DFT results

CHGNet 0.3.0+D3(BJ) (machine-learned potential) predicts that Rb4HClBr2 (P2/m) (-3% uniaxial strain along [001], other dimensions held) (remark: without LO-TO splitting) has a highest zone-center phonon of 496 cm⁻¹.

DFT-r2SCAN predicts that BiGaF6 (R-3) (-0.5% biaxial strain in the (11-20) plane) (remark: without LO-TO splitting) has a highest zone-center phonon of 583 cm⁻¹.

DFT-r2SCAN predicts that B3AlP3As (Amm2) (at 3 GPa) (remark: without LO-TO splitting) has a highest zone-center phonon of 722 cm⁻¹.

DFT-r2SCAN predicts that Ba2 Cu3 S5 (Cmmm) ((001) biaxial strain, ε = +1%) (remark: without LO-TO splitting) has a highest zone-center phonon of 346 cm⁻¹.

DFT-PBEsol gives SnO2 (Pnma) (on the lattice of TiO2) (remark: without LO-TO splitting) a highest zone-center phonon of 817 cm⁻¹. Experimentally, unstrained SnO2 (rutile, P42/mnm) has a highest zone-centre phonon of 779.2 cm⁻¹ (powder, Raman).

DFT-r2SCAN predicts that Ca3SiO5 (P-43m) (remark: without LO-TO splitting) has a highest zone-center phonon of 935 cm⁻¹.

DFT-PBEsol gives LaCo2SiAs (I4mm) (remark: without LO-TO splitting) a highest zone-center phonon of 374 cm⁻¹.

DFT-PBEsol predicts that K1 S1 Tl1 (P3m1) (remark: without LO-TO splitting) has a highest zone-center phonon of 218 cm⁻¹.

DFT-PBEsol gives Ta2NbGe6 (C222) (remark: without LO-TO splitting) a highest zone-center phonon of 265 cm⁻¹.

DFT (LDA) predicts that CaBi2S3O (Cm) (remark: without LO-TO splitting) has a highest zone-center phonon of 380 cm⁻¹.

MACE-MPA-0 (machine-learned potential) predicts that Al3 Co1 Ni1 Pt1 (P4mm) (remark: without LO-TO splitting) has a highest zone-center phonon of 341 cm⁻¹.

MACE-MPA-0 (machine-learned potential) gives Al1 Fe2 Si1 (P4/mmm) ((100) biaxial strain, ε = -2.4%) (remark: without LO-TO splitting) a highest zone-center phonon of 382 cm⁻¹.